AlCu2Mg (space group Fm-3m) / r²SCAN / cell volume per atom: 13.8 Å^3/atom
Ta2Si (ditantalum silicide) (space group I4/mcm) / r²SCAN / cell volume per atom: 16.0 Å^3/atom
Au2O7Se2 (space group Pba2) / r²SCAN / cell volume per atom: 14.5 Å^3/atom [experiment: volume 14.18 Å³/atom (diffraction)]
KSb3O5 (space group P21/c) / r²SCAN / cell volume per atom: 19.1 Å^3/atom [experiment: volume 18.39 Å³/atom (diffraction)]
PdLi2F6 (space group P-31m) / r2SCAN+rVV10 / cell volume per atom: 10.0 Å^3/atom [experiment: PdLi2F6 (P21/c): volume 10.73 Å³/atom (diffraction)]
SnCo3MnV (space group C2/m) / r²SCAN / cell volume per atom: 13.1 Å^3/atom
Ce3Te4 (space group I-43d) / r²SCAN / cell volume per atom: 32.4 Å^3/atom
Ga9As7S2Cl2 (space group Pmn21) / vdW-DF3-opt2 / cell volume per atom: 24.0 Å^3/atom